In experiments on PbTiO3 (P4mm), the volume is 12.63 Å³/atom (diffraction). cubic lead titanium oxide [#221] (Pmmm prior to relaxation) was studied in SevenNet-l3i5 (machine-learned potential), where its volume equals 12.5 Å³ per atom. Within PBE+U, LiPtFeF6 [P-31c] is found to have a largest spin moment on one atom of 4.340 μB. In₃GaO₆ [#146] (uniaxial [0001] strain of -2.4%) was studied in HSE06@PBE, where its calculated band gap equals 2.71 eV. Within PBEsol, WNb₂SnS₈ [#12] is found to have a calculated band gap of 0.00 eV. Within LDA, GeSiO₄ [#65] (under +4.5% shear between [001] and [010]) is found to have a lowest optical phonon at the zone centre (negative if imaginary) of 180.0 cm⁻¹, a mean electronic relative permittivity of 3.849 and a long-wavelength refractive index (mean over directions) of 1.962. Within SCAN, Cd₃HgZn₂S₆ [#8] is found to have an electron effective mass of 0.14 electron masses. Within PBEsol, an atomically thin sheet of AlNbAs₂Br₂ (remark: doubtful) is found to have an ionization energy of 5.41 eV. BiGa₂N₃ [#156] was studied in PBEsol (remark: doubtful: it includes the strain energy of another functional's geometry), where its formation energy equals -0.01 eV per atom.